Simulation summary

Nb3Re2 [P4/mmm, No. 123] by r2SCAN, from the optical spectrum -> plasma energy of the free electrons 5.35 eV
SrZrSe2 [P4/mmm, No. 123], wavelength: 633, thickness: 10 by PBEsol, from the optical spectrum -> plasma energy of the free electrons 5.17 eV
BaTl5 [P6/mmm, No. 191], wavelength: 250, thickness: 10 by PBEsol, from the optical spectrum -> plasma energy of the free electrons 5.96 eV
LiMg2In [I4/mmm, No. 139], wavelength: 250, thickness: 10 by PBE, from the optical spectrum -> plasma energy of the free electrons 6.33 eV
LiBa2Bi3 [I4mm, No. 107] by r2SCAN+rVV10, from the optical spectrum -> plasma energy of the free electrons 4.69 eV
orthorhombic SrCuO2 by r2SCAN, from the optical spectrum -> plasma energy of the free electrons 3.15 eV
MgIn2Te3 [I4/mmm], wavelength: 700, thickness: 10 by r2SCAN+rVV10, from the optical spectrum -> plasma energy of the free electrons 5.13 eV
ZrSiS [P4/nmm] by r2SCAN, from the optical spectrum -> plasma energy of the free electrons 2.59 eV [observed: plasma energy 2.98 eV (in the basal plane, 300 K, Drude fit to infrared conductivity)]
Mg2PdSi [F-43m, No. 216] by r2SCAN, from the optical spectrum -> plasma energy of the free electrons 3.18 eV
V2S5 [C2/m, No. 12], wavelength: 633, thickness: 200 by PBEsol, from the optical spectrum -> plasma energy of the free electrons 2.63 eV
Li4Au2InSn [I-42d, No. 122] by r2SCAN, from the optical spectrum -> plasma energy of the free electrons 6.02 eV
LiMgPd2Sb2 [I-42d, No. 122] by r2SCAN, from the optical spectrum -> plasma energy of the free electrons 6.29 eV
Na3RhSi [P-6m2, No. 187] by r2SCAN, from the optical spectrum -> plasma energy of the free electrons 5.15 eV
BaSr3Pd [Pm-3m] by r2SCAN, from the optical spectrum -> plasma energy of the free electrons 2.65 eV
Sr2CaNiSi [P-6m2], wavelength: 633, thickness: 10 by PBEsol, from the optical spectrum -> plasma energy of the free electrons 2.80 eV
Li2ZnGe3 [Pmn21] by r2SCAN, from the optical spectrum -> plasma energy of the free electrons 1.65 eV